Computed values

GAM run on TaNb2W2V in Cmmm finished: volume = 16.6 Å³/atom
SevenNet-0 (machine-learned potential) run on trigonal Co2Cd2Ge in P-3m1, #164 finished: heat of formation = 0.05 eV/atom
GGA-PBEsol run on tetragonal FrCsAt2 in P4/mmm, #123, +0.8% biaxial strain in the (001) plane finished: ε_s = 8.4
GGA-PBEsol run on In2NbVO8 in P2 finished: m_e* = 2.19 m_e
EAM (force field) run on tetragonal Ta5Pd2 in I4/mmm, #139, +2.4% biaxial strain in the (001) plane finished: energy relative to the unstrained structure = 10.00 meV atom⁻¹, direction-averaged in-plane stress σ_ip (positive for tension) = 3.896 GPa
r²SCAN0 run on cubic BeZn3Te4 in P-43m, #215 finished: calculated band-gap energy = 3.66 eV
PET-MAD-S 1.6 (machine-learned potential) run on rhombohedral Ga5P2AsSb2 in R3m, #160 finished: c44 = 35.00 GPa, Hill-averaged Poisson ratio = 0.242, theoretical Vickers hardness (H_v, empirical model) = 5.792 GPa, isotropic aggregate V_P = 4.735 km/s, transverse wave speed c_T in a polycrystalline solid = 2.762 km/s, Debye temperature Θ_D from the average sound velocity = 315.9 K
GGA-PBEsol run on orthorhombic RbNaAuSb in Ama2, #40 (remark: doubtful) finished: m_e* = 0.29 m_e
WC run on YVO4 in I41/amd, -3% biaxial strain in the (001) plane finished: calculated band-gap energy = 2.87 eV; vs expt.: unstrained YVO4 (I41/amd): optical gap 3.7 eV (powder, 295 K, inflection point of the photoluminescence excitation edge)
HSE06 hybrid DFT run on tetragonal Mn2OsAl3 in P4/mmm, #123 (remark: doubtful) finished: volume = 14.6 Å³/atom
BEEF-vdW run on tetragonal Fe2CuAl3 in P4/mmm, #123 finished: volume = 12.3 Å³/atom
GGA-PBEsol run on Ga2SeTe2 in Cc, -1.5% biaxial strain in the (010) plane (remark: without LO-TO splitting) finished: highest-frequency Γ mode without LO–TO splitting = 268 cm-1
vdW-DF3-opt1 run on trigonal Cs3NaMoWO8 in P3m1, #156, +0.5% biaxial strain in the (0001) plane finished: volume = 19.9 Å³/atom
HSEsol run on Al2B2P3As in P3m1 finished: calculated band-gap energy = 0.63 eV
r²SCAN+D3(BJ)-ATM run on tetragonal SrInAlSe4 in P4/nbm, #125 finished: ε_s = 9.2
WC+U run on NiSnF6 in R-3, at 2.5 GPa finished: net spin moment = 0.25 μ_B/atom